## ordered W<sub>0.25</sub>Mo<sub>0.75</sub>C in #194
DFT (r2SCAN) results
mean atomic volume: 10.5 Å^3/atom

## HfSiO<sub>4</sub> (hafnium(IV) silicate) in #166
DFT (PBEsol) results
mean atomic volume: 9.2 Å^3/atom
experiment: HfSiO4 (I41/amd): volume = 10.73 Å³/atom (diffraction)

## Sc3AlN4 in Pm, -1% biaxial strain in the (010) plane
DFT (PBE) results
mean atomic volume: 12.7 Å^3/atom

## GeO<sub>8</sub>Si<sub>2</sub>Ti in #2, at 16 GPa
rigid-ion Morse (force field) results
mean atomic volume: 8.7 Å^3/atom

## NaZnP in P4/nmm, +1.5% uniaxial strain along [001]
PET-OMAD-S (machine-learned potential) results
mean atomic volume: 18.5 Å^3/atom

## ZrSi5N8 in R-3m
GFN1-xTB (tight binding) results
mean atomic volume: 9.5 Å^3/atom

## GeSi<sub>2</sub> in #119, +1% biaxial strain in the (001) plane
MACE-MPA-0 (machine-learned potential) results
mean atomic volume: 21.5 Å^3/atom

## ScInAl4N6 in Cm, -3% biaxial strain in the (001) plane
CHGNet 0.3.0+D3(BJ) (machine-learned potential) results
mean atomic volume: 11.4 Å^3/atom